DFT-PBEsol run on Y2CuZnAs2O2 (#115), silver-on-zinc substitution, 1/4 substitution (remark: doubtful) finished: ΔE_sub = 0.91 eV
DFT-r2SCAN run on MgRhSb (#216), indium-on-magnesium substitution, 1/8 substitution finished: cell parameter a = 6.220 Å, average distance from the impurity site to the 4 nearest atoms = 2.672 Å, relative change in volume per atom = 0.881 %
N12-SX run on Tl2TiO3 (#62), (100) facet, film 18.9 angstroms in thickness finished: IP = 5.37 eV
DFT-HSE06 run on SrP4 (#14), neutral phosphorus vacancy (3-fold site), phosphorus-rich, 30 atoms/cell (remark: doubtful: it includes the strain energy of another functional's geometry) finished: defect formation energy = 1.58 eV
MACE-MPA-0 (machine-learned potential) run on Zr5Sc3Fe2Co6 (#5) finished: compression modulus = 124 GPa
WC run on La3Cu4Zn7 (#12), neutral zinc vacancy (next to 3 Cu and 5 Zn), 28-atom supercell, elemental reference states (remark: doubtful: it includes the strain energy of another functional's geometry) finished: defect formation energy = 1.79 eV
DFT-r2SCAN run on Ag2SiTe3 (Imm2) finished: cell parameter a = 4.352 Å, unit-cell parameter b = 13.09 Å, lattice parameter c = 6.426 Å, crystallographic density Dx = 5.683 g/cm^3, mean distance to the closest neighbouring atom = 2.611 Å, minimum nearest-neighbour distance = 2.491 Å
DFT-PBEsol run on Mn2CoZn (F-43m), (110) surface, 4.0 Å film finished: maximum atom-resolved spin moment = 3.817 Bohr magnetons
PBEsol+DMFT run on CrAlF6 (#163), indium-on-aluminum substitution, 1/6 substitution finished: highest long-lived on-site d-electron moment in the paramagnetic (PM) phase = 2.946 Bohr magnetons, highest instantaneous on-site magnetic moment of the d electrons = 3.027 Bohr magnetons
DFT-PBEsol run on GdFeO3-type YVO3 finished: density of electronic states g(E) within roughly 0.4 eV on either side of the Fermi level = 0.476 states/eV per atom, spin polarisation of the electronic states near the Fermi level = 97.12 %, maximum atom-resolved spin moment = 1.537 Bohr magnetons [observed: ordered moment 1.72 μB (low-temperature perovskite phase (below 75 K), single crystal, for V, neutron diffraction magnetic refinement)]
vdW-DF-C09 run on KOsF6 (#148), (11-20) facet, film 7.5 angstroms in thickness finished: magnetic moment = 0.38 μ_B/atom
DFT-r2SCAN run on Ta3MoAs3P (#8), (010) facet, film 6.7 angstroms in thickness finished: mean distance to the closest neighbouring atom = 2.483 Å, separation of the film's two opposite outermost atomic planes = 5.472 Å, minimum nearest-neighbour distance = 2.363 Å
MS1 run on NbS (#156), vanadium-on-niobium substitution, 1/18 substitution (remark: doubtful: it includes the strain energy of another functional's geometry) finished: ΔE_sub = 0.20 eV
DFT-PBEsol run on ZnAlAsS (#160), (11-20) facet, film 9.8 angstroms in thickness finished: surface formation energy = 0.62 J/m²
DFT-PBEsol run on SrYCuSeTe2 (Cmcm), Ni substituting for Cu, 1 in 6 (remark: doubtful) finished: ΔE_sub = 0.49 eV
WC run on YRh2PdGa4 (#166) finished: density of electronic states g(E) within roughly 0.2 eV on either side of the Fermi level = 0.447 states/eV per atom